Calculated properties

r2SCAN gives Au2In (Pnma) a K0 of 80 GPa.

r2SCAN predicts that ScFe2Ge2 (Pbcm) has a crystallographic density Dx of 6.92 g/cm³, an energy above the lowest-energy combination of other phases of 42 meV/atom and a crystal binding energy relative to isolated atoms of 4.59 eV per atom.

PBE predicts that LuGeF5 (P2_1) has a total magnetic moment per atom of 0.0 μ_B/atom.

HSEsol gives RbKNaSb (P63mc) a calculated minimum direct band gap of 0.89 eV, a crystallographic density Dx of 2.91 g/cm³ and an energy above the lowest-energy combination of other phases of 4 meV/atom.

r2SCAN gives Zr2TcCo (Fm-3m) a total magnetic moment per atom of 0.0 μ_B/atom.

r2SCAN+rVV10 predicts that Cs2InSbI6 (Fm-3m) has a crystallographic density Dx of 4.53 g/cm³, an energy above the lowest-energy combination of other phases of 65 meV/atom, a crystal binding energy relative to isolated atoms of 2.54 eV per atom and a DOS(EF) of 0.00 per eV per atom.

PBE predicts that KSiF5 (P42/mmc) has a total magnetic moment per atom of 0.0 μ_B/atom.

r2SCAN predicts that Mn5(SO4)6 (P-1) has a crystallographic density Dx of 3.12 g/cm³, an energy above the lowest-energy combination of other phases of 12 meV/atom and a crystal binding energy relative to isolated atoms of 4.57 eV per atom.

HSE06 gives Ba4Nb2WO12 (R3m) a calculated band gap of 4.2 eV.

r2SCAN gives GeSiP2N6 (C2/c) a total magnetic moment per atom of 0.0 μ_B/atom.

Experimentally, Al2SiO5 (β) has a density of 3.25 g/cm³. Experimentally, Al2SiO5 (Pnma) has a band gap of 9.1 eV (single crystal, XPS valence edge plus core-level electron energy loss onset). r2SCAN0 predicts that Al2SiO5 (Cc) has a calculated minimum direct band gap of 9.31 eV, a crystallographic density Dx of 3.73 g/cm³ and an energy above the lowest-energy combination of other phases of 8 meV/atom.

r2SCAN predicts that CsBeAs (P6_3/mmc) has an E_f of -0.5 eV per atom.